ZrTiMo2Si2 (#31) / GGA-PBEsol (remark: without LO-TO splitting) / highest phonon wavenumber at q = 0 (without LO–TO splitting): 445 cm^-1
V4N (#221), under biaxial strain of -1% in the (110) plane / r²SCAN+rVV10 / volume: 11.9 Å^3/atom
Mn3Co4Ge (#69) / r²SCAN / total magnetic moment per atom: 1.63 μB/atom
SrLaCd2Si2 (#51) / TM / density of electronic states g(E) within roughly 0.4 eV on either side of the Fermi level: 0.530 states/eV per atom
V2CrRh5 (Amm2), Amm2 order with 100% unlike pairs / PET-OMat-S (machine-learned potential) (remark: not the ground state) / volume: 13.6 Å^3/atom
Ti2HgBr4 (C2/m) / HSE12s / calculated bandgap energy: 0.54 eV
Ba2BiBr (#166) / GGA-PBEsol / volume: 41.6 Å^3/atom
Heusler NbCo2Al / HSE / formation enthalpy: -0.56 eV per atom
InGaTeS (#8), Cm ordering, 50% unlike pairs / r²SCAN+D3(BJ) / volume: 28.5 Å^3/atom
WAg (#221), at a pressure of 6 GPa / DFT-LDA / density of electronic states g(E) within roughly 0.2 eV on either side of the Fermi level: 1.189 states/eV per atom / average Fermi velocity: 3.870 10⁵ m/s
C20H14N2 (#2), at a pressure of 1 GPa / PET-OMat-S+D3(BJ) (machine-learned potential) (remark: doubtful: it relaxed to a cell whose proportions differ from the given one's by over 8%) / volume: 8.6 Å^3/atom [experiment: C20H14N2 (P-1) at ambient pressure: volume 9.23 Å³/atom (293 K, diffraction)]
Ta2Al3 (#63) / PET-OMat-S (machine-learned potential) / volume: 16.5 Å^3/atom